DFT results

Task: estimate the PBEsol result for Al3 As5 Ga2 (No. 8) (uniaxial strain ε = -2.4% along [100]).
Answer: V/N 22.5 A^3/atom

Q: What does BEEF-vdW give for Ni1 Sc2 Zn1 (No. 123)?
A: The V/N is 17.5 A^3/atom.

Q: What does HSE06 give for As1 In4 P1 Sb2 (No. 38)?
A: The V/N is 30.9 A^3/atom.

Task: estimate the HSE06 result for Nb1 Ni1 Pt1 (No. 15).
Answer: V/N 14.3 A^3/atom

Task: estimate the EAM (force field) result for CoPt5Ni2 (I4/mmm).
Answer: V/N 13.3 A^3/atom

Q: What does PBEsol give for Au1 Cl1 Cs1 K1 (No. 160)?
A: The V/N is 37.8 A^3/atom.

Q: What does rMS-RPBEl give for Cl4 Cs1 F2 K1 Mn1 (No. 119)?
A: The V/N is 30.9 A^3/atom.

Task: estimate the PBEsol result for InGa4PAs4 (R3m).
Answer: V/N 23.2 A^3/atom

Q: What does PET-OMAD-S+D3(BJ) (machine-learned potential) give for aluminium tetraoxycarbide (No. 36)?
A: The V/N is 12.3 A^3/atom.
In the lab, it shows a volume of 12.46 Å³/atom (diffraction).

Q: What does PET-OMat-S (machine-learned potential) give for Al2 As3 Bi3 In4 (No. 156)?
A: The V/N is 32.4 A^3/atom.

Q: What does PBEsol give for C4 Cu1 Ga1 N4 (No. 215) (uniaxial strain ε = +0.75% along [111])?
A: The V/N is 19.5 A^3/atom.

Q: What does HSE06 give for Li1 Rb1 S2 Zn1 (No. 15)?
A: The V/N is 22.6 A^3/atom.

Task: estimate the HSE06 result for C2 Cd1 Ni1 O6 (No. 148) (under biaxial strain of +2% in the (0001) plane).
Answer: V/N 10.4 A^3/atom

Task: estimate the PBEsol result for Al1 B4 Mo1 (No. 191) (uniaxial strain ε = -1.6% along [1-100]).
Answer: V/N 8.4 A^3/atom

Task: estimate the OFR2 result for YCu3Ga2 (Cmmm).
Answer: V/N 15.2 A^3/atom

Q: What does optB86b-vdW give for Ge1 Si3 Sn4 (No. 160)?
A: The V/N is 27.9 A^3/atom.

Q: What does BEEF-vdW give for Al1 As4 Ga1 In2 (No. 156)?
A: The V/N is 27.0 A^3/atom.

Q: What does r²SCAN give for ZrV2TaN4 (P2/m)?
A: The V/N is 10.4 A^3/atom.

Task: estimate the PBEsol result for Ga3 Mg1 (No. 123).
Answer: V/N 17.7 A^3/atom

Task: estimate the MS0 result for IrRh2Pt (I-4m2).
Answer: V/N 13.9 A^3/atom

Task: estimate the r²SCAN+rVV10 result for Cu4 Ni1 (No. 87) (under biaxial strain of +2.4% in the (001) plane).
Answer: V/N 11.2 A^3/atom

Q: What does SevenNet-0 (machine-learned potential) give for Cr2 Nb1 Ta3 (No. 123)?
A: The V/N is 16.2 A^3/atom.

Task: estimate the SevenNet-l3i5 (machine-learned potential) result for VRuCoSi3 (R3m) (at 6 GPa).
Answer: V/N 13.6 A^3/atom

Task: estimate the PET-OMat-S (machine-learned potential) result for Au3 Mn2 Nb3 Ti3 Zr1 (No. 35).
Answer: V/N 17.2 A^3/atom